Simulation summary

[PBE+D3(BJ)] monoclinic In₂SeS in No. 8: volume = 28 Å³ per atom
[r2SCAN+SOC] Zr3C2N in P6322: density of states within about 0.4 eV of the Fermi level = 0.282 states/eV per atom
[DFT-PBE] rhombohedral K₂HCl in No. 166, neutral hydrogen-site vacancy, calculated in a cell of 28 atoms: mean outward shift of the defect site's first shell of neighbours = 0.108 Å, largest shift of a host atom = 0.112 Å
[DFT-r2SCAN] tetragonal InGaTe₅ in No. 82 (remark: doubtful: it includes the strain energy of another functional's geometry): formation energy = -0.3 eV per atom
[HSE06@PBE] tetragonal BaLiAgGeSe₄ in No. 82, neutral selenium-on-germanium antisite, calculated in a cell of 32 atoms: theoretical widest gap near the Fermi level = 1.644 eV, theoretical gap between filled and empty levels = 1.644 eV
[DFT (LDA)] monoclinic RbAgHfTe₃ in No. 11 (remark: doubtful: it includes the strain energy of another functional's geometry): formation energy = -0.8 eV per atom
[rev-vdW-DF2] orthorhombic GeSe, ultrathin sheet, 2-layer: electron affinity = 3.7 eV; vs lab value: GeSe (Pnma): electron affinity = 4.27 eV (ionisation energy less the band gap)
[RPBE] tetragonal CoNiSi₄ in No. 123: density of states within about 0.4 eV of the Fermi level = 0.190 states/eV per atom
[DFT-PBE] rhombohedral Sn₂GeSi in No. 160, neutral germanium-on-tin antisite (next to 1 Ge and 3 Sn), calculated in a cell of 28 atoms: mean outward shift of the defect site's first shell of neighbours = -0.132 Å, largest shift of a host atom = 0.140 Å
[vdW-DF-cx] PbBrI in R3m, sheet, 1 layer (remark: doubtful): electron affinity = 3.5 eV
[DFT-r2SCAN] bcc Mo: lattice constant a = 3.154 Å; vs lab value: a = 3.15 Å
[PET-OMat-S (machine-learned potential)] monoclinic LaLuTa₂O₈ in No. 5, neutral tantalum interstitial, 24-atom supercell, referenced to the pure elements: formation energy = 4.7 eV
[MACE-MPA-0+D3(BJ) (machine-learned potential)] triclinic YInGa₂Al₂N₆ in No. 1: bulk modulus = 157 GPa
[DFT-PBE] rhombohedral GaAlSb₂ in No. 160: theoretical smallest direct gap = 0.546 eV
[PBE+rVV10L] rhombohedral Zn₂PBr in No. 160, ultrathin sheet, 2-layer (remark: doubtful: the gap is so narrow that the bands may be crossed or inverted): theoretical band gap = 0.1 eV
[DFT-PBEsol] rhombohedral AgAl₃ in No. 166, (010) facet, film 4.3 angstroms in thickness: surface energy = 1.1 J/m²